{"formula": "Al4P2AsSb", "sg": "#82", "xc": "GGA-PBEsol", "orientationally averaged effective hole mass (harmonic average) [m_e]": 0.373}
{"formula": "CsCl-type CsBr", "sg": "Pm-3m", "xc": "AM05", "me* [m_e]": 0.32}
{"formula": "Sn4TeSSe2", "sg": "P4/mmm", "case": "1 + 1 superlattice", "xc": "r²SCAN", "computed bandgap energy [eV]": 0.00}
{"formula": "Mo2W2SeTe7", "sg": "#6", "case": "1 + 1 superlattice", "xc": "rev-vdW-DF2", "Mo–neighbour distance averaged over the 6 closest atoms [Å]": 2.690, "W–neighbour distance averaged over the 6 closest atoms [Å]": 2.732}
{"formula": "Ti4P2IBr", "sg": "#187", "case": "1 + 1 superlattice", "xc": "GGA-PBE", "B0 [GPa]": 84}
{"formula": "rock-salt CdTe", "xc": "r²SCAN", "remark": "doubtful", "near-Fermi-level density of states (DOS, window half-width ≈ 0.4 eV) [states/eV per atom]": 0.282}
{"formula": "Pt3PdSi4", "sg": "#6", "xc": "r²SCAN", "near-Fermi-level density of states (DOS, window half-width ≈ 0.4 eV) [states/eV per atom]": 0.233}
{"formula": "MoTe2", "case": "two-dimensional (2D) nanosheet", "xc": "r²SCAN", "remark": "doubtful: it includes the strain energy of another functional's geometry", "formation enthalpy [eV/atom]": -0.28}
{"formula": "CrPI", "case": "two-dimensional (2D) nanosheet, two layers, parallel, P over a hollow", "xc": "rSCAN", "magnetic moment [μB/atom]": 0.67}
{"formula": "HfSe2", "case": "two-dimensional (2D) nanosheet, two layers, parallel, Se over Hf", "xc": "GGA-PBE", "valence band maximum below the vacuum level [eV]": 5.47}
{"formula": "C", "case": "two-dimensional (2D) nanosheet, two layers, parallel, C over a hollow", "xc": "HSE03", "remark": "doubtful", "work function Φ [eV]": 4.32}
{"formula": "Pd2GeSi", "sg": "Pmc21", "xc": "GGA-PBE", "a-axis length [Å]": 3.496, "lattice parameter b [Å]": 6.280, "lattice parameter c [Å]": 5.766, "calculated density [g/cm^3]": 8.226, "average nearest-neighbor distance [Å]": 2.484, "Pd–neighbour distance averaged over the 6 closest atoms [Å]": 2.568}
{"formula": "W2Re", "sg": "#69", "xc": "GGA-PBEsol", "computed bandgap energy [eV]": 0.00}
{"formula": "Li2AgBi", "sg": "#216", "xc": "r²SCAN", "formation enthalpy [eV/atom]": -0.41}
{"formula": "GaBIn2P4", "sg": "P-4m2", "case": "1 + 1 superlattice", "xc": "GGA-PBE", "average volume per atom [Å³/atom]": 20.8}
{"formula": "RbCuS2", "sg": "Cmcm", "xc": "GGA-PBEsol", "remark": "doubtful", "orientationally averaged effective hole mass (harmonic average) [m_e]": 2.018}
{"formula": "Al2PBr", "sg": "#31", "xc": "GGA-PBEsol", "calculated density [g/cm^3]": 2.560, "average nearest-neighbor distance [Å]": 2.367, "a-axis length [Å]": 3.827, "lattice parameter b [Å]": 5.862, "lattice parameter c [Å]": 9.530, "Al–neighbour distance averaged over the 4 closest atoms [Å]": 2.490}
{"formula": "MnFeNi", "sg": "#107", "xc": "MEAM (force field)", "shear modulus (VRH average) [GPa]": 53.94, "polycrystalline Young's modulus (Hill) [GPa]": 145.6, "elastic stiffness c11 [GPa]": 263.9, "elastic stiffness c12 [GPa]": 83.65, "elastic stiffness c13 [GPa]": 136.4, "elastic stiffness c33 [GPa]": 210.9, "lab value": "MnFeNi (alloy, Fm-3m): shear modulus 76.1 GPa (293 K)"}
{"formula": "PrTaTe", "sg": "#129", "xc": "GGA-PBE", "magnetic moment [μB/atom]": 0.76}
{"formula": "WS2", "case": "sheet, two layers, parallel, S over W", "xc": "LDA", "remark": "doubtful", "valence band maximum below the vacuum level [eV]": 5.51}
{"formula": "CuAgAl2Se4", "sg": "#7", "case": "2 + 2 superlattice", "xc": "GGA-PBE", "calculated density [g/cm^3]": 4.739, "average nearest-neighbor distance [Å]": 2.450, "a-axis length [Å]": 6.964, "lattice parameter b [Å]": 8.236, "lattice parameter c [Å]": 6.932, "∠(a, c) of the conventional cell [deg]": 107.4}
{"formula": "ZnCdTe2", "sg": "#115", "xc": "PET-MAD-S 1.6 (machine-learned potential)", "formation enthalpy [eV/atom]": -0.58}
{"formula": "LiInAu2B4C4", "sg": "#164", "case": "2 + 2 superlattice", "xc": "r2SCAN+rVV10", "average volume per atom [Å³/atom]": 11.1}
{"formula": "TiMoSiGe", "sg": "P-6m2", "case": "4 + 4 superlattice", "xc": "GGA-PBE", "near-Fermi-level density of states (DOS, window half-width ≈ 0.4 eV) [states/eV per atom]": 0.620}